GeBi4Te7 (P-3m1), Au substituting for Bi (site 2 of 2), 1 in 12 | rVV10 | calculated widest gap near the Fermi level: 0.229 eV | calculated gap between filled and empty levels: 0.000 eV; vs experiment: undoped GeBi4Te7 (P-3m1): band gap = 0.21 eV (powder, temperature dependence of resistivity in the intrinsic region)
GdCuO2 (P6_3/mmc), In substituting for Gd, 1 in 8 | B1WC | calculated widest gap near the Fermi level: 3.062 eV | calculated gap between filled and empty levels: 3.062 eV | net spin moment of the cell: 49 μB | largest spin moment on one atom: 6.822 μB
HfSn4Se10 (P-3m1), Te substituting for Se (site 3 of 5), 1 in 30 | HSE06+D3(BJ) | calculated widest gap near the Fermi level: 1.017 eV | calculated gap between filled and empty levels: 1.017 eV
InAl3PAs3 (Pmm2), Ga substituting for Al (site 3 of 3), 1 in 12 | HSE06 hybrid DFT | calculated widest gap near the Fermi level: 1.923 eV | calculated gap between filled and empty levels: 1.923 eV
Ca4OCl6 (P63mc) | HSE06 hybrid DFT | calculated widest gap near the Fermi level: 6.742 eV | calculated gap between filled and empty levels: 6.742 eV
Ra2ScSbO6 (Fm-3m) | r2SCAN meta-GGA | calculated widest gap near the Fermi level: 3.892 eV | calculated gap between filled and empty levels: 3.892 eV
Y3O4Br (Cmcm), I substituting for Br, 1 in 4 | HSE06 hybrid DFT | calculated widest gap near the Fermi level: 5.690 eV | calculated gap between filled and empty levels: 5.690 eV
Mg3MnO4 (Cmmm), neutral Mg-site vacancy (site 2 of 2), 32-atom cell | HSE06 hybrid DFT (remark: doubtful) | calculated widest gap near the Fermi level: 2.139 eV
ZnGaNO (Pmc21) | AM05 | calculated widest gap near the Fermi level: 1.353 eV | calculated gap between filled and empty levels: 1.353 eV
chalcopyrite MgSiP2 (I-42d) | TPSSh | calculated widest gap near the Fermi level: 1.901 eV | calculated gap between filled and empty levels: 1.901 eV; vs experiment: band gap = 2.03 eV (chalcopyrite)
Ga2AlSb3 (P31m), Sn substituting for Al, 1 in 6 | r2SCAN meta-GGA | calculated widest gap near the Fermi level: 0.373 eV | calculated gap between filled and empty levels: 0.000 eV
anti-bixbyite Mg3N2 | HSE06 hybrid DFT | calculated widest gap near the Fermi level: 2.761 eV | calculated gap between filled and empty levels: 2.761 eV; vs experiment: band gap = 2.8 eV
ordered InP0.625As0.375 (Cm), Fe substituting for In (site 5 of 6), 1 in 16 | evGW@r2SCAN (remark: doubtful: the step to a band edge, which was taken from another method's bands, may not hold here) | calculated widest gap near the Fermi level: 0.656 eV | calculated gap between filled and empty levels: 0.656 eV
Cd5HgS4Se2 (P3m1), Ag substituting for Hg, 1 in 4 | HSE06 hybrid DFT (remark: doubtful: a missing or small moment may come from starting with too little spin, or none) | calculated widest gap near the Fermi level: 1.247 eV | net spin moment of the cell: 0.000 μB | largest spin moment on one atom: 0.000 μB
WSTe, neutral W-site vacancy (12-fold site) in a sheet, 36-atom cell | DFT (PBEsol) (remark: doubtful) | calculated widest gap near the Fermi level: 0.272 eV
ScIn2GaO6 (Cm), neutral In-site vacancy (site 2 of 2), 30-atom cell | r2SCAN meta-GGA | calculated widest gap near the Fermi level: 1.632 eV | calculated gap between filled and empty levels: 0.117 eV